Within SevenNet-l3i5 (machine-learned potential), Sr3Y2Cu2O5Se2 (I4/mmm) is found to have an E_f of -2.27 eV/atom. Cd₃HgZn₄Se₈ (R3m, #160) was studied in Stillinger-Weber (force field), where its average volume per atom equals 25.1 A^3/atom. V3Cr3Ge2 (Pmm2) was studied in DFT (LDA) (remark: doubtful: it includes the strain energy of another functional's geometry), where its E_f equals -0.30 eV/atom. Within BLYP, BaZnGa₂In (I4̄m2, #119) is found to have a mean density of states in a window of roughly ±0.2 eV centred on E_F of 0.338 states/eV per atom. neptunium dodecaboride (Fm3̄m, #225) was studied in DFT-r2SCAN, where its mean density of states in a window of roughly ±0.4 eV centred on E_F equals 0.327 states/eV per atom, its spin polarization near E_F equals 66.77 % and its maximum local spin moment equals 3.431 Bohr magnetons. Fe₃Co₄Sn (P4/mmm, #123) was studied in PET-OMat-S (machine-learned potential), where its E_f equals -0.02 eV/atom. Within DFT-PBEsol, CuAl (Pm3̄m, #221) is found to have an average volume per atom of 13.0 A^3/atom. Measurements on CuAl (C2/m) find a volume of 14.03 Å³/atom (diffraction). HfTaSeTe₃ (Pm, #6) was studied in N12, where its mean density of states in a window of roughly ±0.2 eV centred on E_F equals 0.477 states/eV per atom. A sheet of CdBr2 (+2% uniaxial strain in its plane, at right angles to a shortest lattice vector) was studied in DFT-HSE06, where its CBM depth below vacuum equals 3.76 eV. Within HISS+SOC, Mo3B4 (Immm) is found to have a mean density of states in a window of roughly ±0.2 eV centred on E_F of 0.336 states/eV per atom. C₆H₁₁F₆N₂P (P2₁/c, #14) was studied in DSH, where its calculated E_g (direct) equals 8.606 eV. Al₄SnGeTe₂ (I4̄, #82) (uniaxial ε_[110] = +2.4%, ε_⊥ = 0) was studied in DFT-r2SCAN, where its directionally averaged hole effective mass (harmonic mean) equals 0.216 m_e, its strain-induced change in total energy equals 4.589 meV per atom and its uniaxial stress (tension positive) equals 2.148 GPa. Within DFT-r2SCAN, IrRhCoCu (P3m1, #156) is found to have an E_f of 0.02 eV/atom. Within DFT (LDA), ZrRu₅Si₄ (P4/mmm, #123) is found to have an average volume per atom of 13.0 A^3/atom. Within DFT-PBEsol, aluminum niobate (P2₁2₁2, #18) ((100) plane strained biaxially by -0.5%) is found to have a unit cell dimension a of 4.516 Å, a lattice parameter b of 4.912 Å, a c of 5.460 Å, a D_calc of 5.043 g/cm³, an avg. NN distance r_NN of 1.914 Å and a minimum distance from Al to its nearest neighbors of 1.869 Å. TaCo2 (Fd-3m) (no spin) was studied in WC, where its mean density of states in a window of roughly ±0.2 eV centred on E_F equals 1.547 states/eV per atom and its energy relative to the ferromagnetically initialized state equals 5.71 meV per Co atom. Mo3Si2 (P4/mbm) was studied in PET-OMat-S (machine-learned potential), where its average volume per atom equals 14.5 A^3/atom. Within rVV10, C20H12F2N4O4 (C2/c) (+0.5% biaxial strain in the (100) plane) is found to have a strain-induced change in total energy of 0.036 meV per atom and a half-trace of the in-plane stress tensor (compression negative) of 0.112 GPa. Within DFT-r2SCAN, Au₈Ag (I4/mmm, #139) (uniaxially strained by -1% along [110]) (remark: doubtful: the k-mesh, or the interpolation on it, may be too coarse) is found to have a unit cell dimension a of 10.43 Å, a c of 2.912 Å, an avg. NN distance r_NN of 2.838 Å, a minimum distance from Au to its nearest neighbors of 2.835 Å, a longest Au bond length in the first coordination shell of 2.912 Å and a mean transverse strain ε_trans of 0.284 %. Within DFT (LDA), Mn3Rh (P-4m2) is found to have a magnetic moment per atom of 0.00 Bohr magnetons per atom. C₆H₅FN₂ (P1̄, #2) was studied in PET-MAD-S 1.6+D3(BJ) (machine-learned potential), where its average volume per atom equals 10.0 A^3/atom. BaZrTi₂O₇ (C2, #5) was studied in optB88-vdW, where its E_f equals -3.50 eV/atom. Ti₂Ni₄CdGa (P4/mmm, #123) (in the Ti₂Ni₄InGa lattice) was studied in DFT-PBEsol, where its mean density of states in a window of roughly ±0.2 eV centred on E_F equals 1.133 states/eV per atom. CrAl3 (I4/mmm) (-2% uniaxial strain along [001]) was studied in DFT-PBEsol (remark: not the ground state), where its magnetic moment per atom equals 0.51 Bohr magnetons per atom. Within DFT-PBEsol, RuVMo₂N₂ (Amm2, #38) is found to have an E_f of -0.33 eV/atom. Within r2SCAN+rVV10, C6H12N2O4 (P-1) (remark: doubtful: it includes the strain energy of another functional's geometry) is found to have an E_f of -0.53 eV/atom. Fe₃Pd₄ (C2/m, #12) was studied in DFT-HSE06, where its mean density of states in a window of roughly ±0.2 eV centred on E_F equals 0.328 states/eV per atom, its spin polarization near E_F equals -21.83 % and its maximum local spin moment equals 3.467 Bohr magnetons. W₃MoS₈ (Imm2, #44) (at 8 gigapascals) was studied in GFN1-xTB (tight binding) (remark: doubtful), where its electron effective mass m* equals 0.72 m_e. cubic perovskite cesium manganese chloride ((001) plane strained biaxially by -1.5%) was studied in DFT (LDA), where its magnetic moment per atom equals 0.00 Bohr magnetons per atom. moncheite (platinum ditelluride) ((0001) plane strained biaxially by +1%) was studied in revTPSS, where its mean density of states in a window of roughly ±0.2 eV centred on E_F equals 0.420 states/eV per atom, its strain-induced change in total energy equals 2.353 meV per atom and its half-trace of the in-plane stress tensor (compression negative) equals 1.505 GPa. Sc₆Pd₂Ga₃Sn (I4mm, #107) was studied in r2SCAN-L, where its mean density of states in a window of roughly ±0.4 eV centred on E_F equals 0.706 states/eV per atom. LaYScAlO₆ (R3, #146) (uniaxial ε_[112̄0] = -1.5%, ε_⊥ = 0) was studied in DFT (LDA) (remark: doubtful), where its directionally averaged hole effective mass (harmonic mean) equals 1.811 m_e.